We ran DFT-r2SCAN on Ni4BiSb3 (P-6m2) and found that its average volume per atom is 17.7 Å³/atom.

When Sc6Rh8Hg3 (P4/mmm) is calculated with DFT-r2SCAN, the theoretical energy gap is 0.00 eV.

We ran r2SCAN+rVV10 on TlBO3 (C2/c) and found that its net magnetic moment μ is 0.00 μB/atom.

When titanium disulfide (P63/mmc) is calculated with optB86b-vdW, the average volume per atom is 18.5 Å³/atom. In experiments on TiS2 (C2/m), the volume is 39.12 Å³/atom (diffraction).

When V2Ag6C (P-3m1) is calculated with DFT-r2SCAN, the mass density is 9.24 g/cm3, the decomposition energy ΔE_d (compound minus competing phases) is 67 meV per atom, the cohesive energy is 3.91 eV per atom and the N(E_F) is 0.43 per eV per atom.

We ran DFT-r2SCAN on triclinic CaSi2O5 and found that its net magnetic moment μ is 0.00 μB/atom.

When Ru3In2Sb5 (I4/mmm) is calculated with r2SCAN+rVV10, the net magnetic moment μ is 0.00 μB/atom.

When B2TeF6 (C2) is calculated with DFT-HSE06, the theoretical E_g^dir is 2.13 eV.

When Ca2Bi2O7 (Fd-3m) is calculated with DFT-r2SCAN (remark: the magnetic order is undecided), the net magnetic moment μ is 0.01 μB/atom.

When LiHgBO3 (C2/c) is calculated with DFT-r2SCAN, the E_f is -1.80 eV per atom.

When Mg12Cd2SnTe16 (Imm2) is calculated with r2SCAN+rVV10, the mass density is 4.22 g/cm3 and the cohesive energy is 3.04 eV per atom.

When a (100)-oriented surface of CaLu2O4 (P4122) is calculated with DFT-r2SCAN, the γ_surf is 1.34 J/m².